DFT results

Compound; Symmetry; Case; Functional; Remark; Highest phonon wavenumber at q = 0 (without LO–TO splitting) [cm^-1]; measured
RbLiI₂; Cmcm; -; r²SCAN; without LO-TO splitting; 310; -
Sc₃NiAl₅; P6̄2m; -; SevenNet-0 (machine-learned potential); without LO-TO splitting; 349; -
Pb2Fe2OS2F2; I4/mmm; -1% biaxial strain in the (001) plane; r²SCAN; "doubtful: the run may have ended in a false, metastable or unconverged electronic or spin state; without LO-TO splitting"; 561; -
La₂ZnIn₃; Cm; -; SevenNet-0 (machine-learned potential); without LO-TO splitting; 137; -
Y2Se3; R-3c; on the lattice of Sc2Se3; PET-MAD-S 1.6 (machine-learned potential); without LO-TO splitting; 270; -
Gd₃RbTl₂S₆; C2/m; -; SevenNet-l3i5 (machine-learned potential); without LO-TO splitting; 246; -
NO₂ (nitrogen dioxide); Im3̄; 3 GPa; rVV10; without LO-TO splitting; 1701; NO2 (Im-3) at ambient pressure: highest zone-centre phonon = 1724 cm⁻¹ (Raman)
WAg₃; Pmmm; -; r²SCAN; without LO-TO splitting; 179; -